Cu3AuS2 (space group R32), +4.5% axial strain in the [0001] direction; GW (G0W0 from r²SCAN); calculated direct gap Eg,dir 1.699 eV
Li2CaMgI6 (space group R3); DFT-PBEsol; directionally averaged hole effective mass (harmonic mean) 0.697 m_e
KCdCl2Br (space group P4/mmm); GW (G0W0 from HSE06); calculated direct gap Eg,dir 4.712 eV
Ti2VS2Se4 (space group P3m1), on the lattice of Nb2VS2Se4; r²SCAN+D3(BJ); DOS within ~0.2 eV of EF 0.111 states/eV per atom; spin polarization around the Fermi energy 54.21 %; maximum spin magnetic moment on a single atom 1.178 Bohr magnetons
CaPbMo2O8 (space group I-4); DD-RSH-CAM; calculated direct gap Eg,dir 5.303 eV
AsOF (space group P2_1); PBEsol+D3(BJ); conduction-band effective mass 1.11 m_e
Cu2NiSn (space group P4/mmm); optB88-vdW; bulk modulus B0 132 GPa
Hf9Ni11 (space group I4/m), P = 2 GPa; DFT-r2SCAN; length of lattice vector a 9.771 Å; lattice constant c 6.358 Å; mass per unit volume 12.32 g/cc; average nearest-neighbor distance 2.602 Å; minimum first-shell distance around Ni 2.579 Å; maximum first-shell Ni–neighbour separation r_max 3.074 Å [experiment: Hf9Ni11 (I4/m) at ambient pressure: a = 9.79, c = 6.53 Å (XRD)]